DFT results

- Cs2SnI6 in Fm-3m: PBEsol V/N 43 Å³ per atom; vs measured: volume = 43.67 Å³/atom (293 K, diffraction)
- rocksalt lanthanum monotelluride: SevenNet-l3i5 (machine-learned potential) V/N 34 Å³ per atom; vs measured: volume = 33.22 Å³/atom (diffraction)
- monoclinic BInN4Sc2 in P2/m: PBEsol V/N 13 Å³ per atom
- monoclinic ordered Hf0.5Ti0.5N in C2/m, +0.8% (001) biaxial strain: r²SCAN V/N 11 Å³ per atom
- orthorhombic ordered Zr0.5Ti0.5Si in Pmmm, 6 GPa: PET-OMat-S (machine-learned potential) V/N 16 Å³ per atom
- NbSi5C3Ge3 in P3m1, +3.6% biaxial strain in the (0001) plane: PBE V/N 17 Å³ per atom
- monoclinic O9Pb3SnZr2 in Pm: WC V/N 14 Å³ per atom
- orthorhombic Al2AsGaSb2 in Imm2: LDA V/N 26 Å³ per atom
- rocksalt germanium monoselenide in Fm-3m, 6 GPa: PW91 V/N 21 Å³ per atom; vs measured: GeSe (Pnma) at ambient pressure: volume = 22.57 Å³/atom (diffraction)
- α-Zr in P63/mmc: r²SCAN V/N 24 Å³ per atom; vs measured: volume = 23.28 Å³/atom (diffraction)
- tetragonal CdMnTe2 in I-42d: MACE-MPA-0 (machine-learned potential) (remark: not the ground state) V/N 35 Å³ per atom
- cubic MgRu2 in Fd-3m: PBEsol V/N 16 Å³ per atom
- tetragonal O6SnSr2Ti in I4/m, -1.5% (100) biaxial strain: rigid-ion Morse (force field) (remark: doubtful) V/N 12 Å³ per atom
- Pb2SSe in P4/mmm: PBE V/N 29 Å³ per atom
- monoclinic silver lanthanum double tungstate in C2/m, -2% (001) biaxial strain: PET-OMAD-S (machine-learned potential) V/N 14 Å³ per atom
- trigonal CCrNb in P3m1: LDA V/N 11 Å³ per atom
- monoclinic ordered HgSe0.75Te0.25 in Cm: LAK V/N 33 Å³ per atom
- orthorhombic Co2Fe3Ni in Cmmm: EAM (force field) (remark: doubtful: it relaxed to a cell whose proportions differ from the given one's by over 8%) V/N 11 Å³ per atom
- rhombohedral ordered Cd0.2Hg0.8S in R3m: PBEsol V/N 25 Å³ per atom
- HfV in Pm-3m: vdW-DF-cx (remark: not the ground state) V/N 18 Å³ per atom
- Sc2Ta2Al3 in P6/mmm, +1% biaxial strain in the (0001) plane: PBEsol V/N 18 Å³ per atom
- NaCl-type barium monoselenide, 1 GPa: LAK V/N 37 Å³ per atom; vs measured: BaSe (Fm-3m) at ambient pressure: volume = 35.94 Å³/atom (diffraction)
- hcp zinc metal, 10 GPa: PBEsol V/N 13 Å³ per atom; vs measured: Zn (P63/mmc) at ambient pressure: volume = 15.21 Å³/atom (diffraction)
- HfSi3C2Ge2 in P3m1: PBEsol V/N 15 Å³ per atom